DFT results

revTPSS gives WGe₂ in Pnma an average volume per atom of 15 Å³/atom. DFT (r2SCAN) gives the (121) facet of SrAu₂O₄ in I4₁/a (remark: may be polar) an E_surf of 1.4 J/m^2. DFT (r2SCAN) predicts that BaSrTa2O7 in Immm has a K0 of 132 GPa. the Boltzmann equation for a metal (r2SCAN, scaled by Ziman's formula, with PBEsol's spin-orbit correction) predicts that Sc3Te2S2 in C2/m has an electrical resistivity due to phonon scattering at 77 K in the Ziman approximation, using r2SCAN with any correction for spin-orbit interaction of 5.63 micro-ohm cm. DFT (r2SCAN) predicts that BaFe₂As₂ in I4/mmm has an average volume per atom of 22 Å³/atom. Experiment gives BaFe2As2 (I4/mmm) a volume of 20.43 Å³/atom (293 K, diffraction). r2SCAN+rVV10 gives ordered Mg₀.₂₅Hg₀.₅Cd₀.₂₅S in I4̄2m a lattice thermal conductivity along the a axis at room temperature from the Boltzmann transport equation with r2SCAN of 1.10 W m⁻¹ K⁻¹, a lattice thermal conductivity along the b axis at room temperature (BTE, r2SCAN) of 1.10 W m⁻¹ K⁻¹, a r2SCAN BTE lattice thermal conductivity along c at room temperature of 0.59 W m⁻¹ K⁻¹, a phonon mean free path at 50% cumulative lattice thermal conductivity at room temperature (BTE, r2SCAN) of 6.5 nm, a r2SCAN-BTE orientationally averaged lattice thermal conductivity at room temperature in the isotopically pure limit of 0.94 W m⁻¹ K⁻¹ and a relative weight of four-phonon processes in the scattering of heat-conducting phonons at room temperature (r2SCAN Boltzmann transport) of 39.0 %. DFT (r2SCAN) gives Ba₃Hf₂O₇ in I4/mmm an average volume per atom of 16 Å³/atom. optB86b-vdW gives Ta₂MoS₆ in Cm a D_calc of 6.41 g/cc, a decomposition energy ΔEd (compound minus competing phases) of 11 meV per atom and a N(EF) of 0.58 per eV per atom.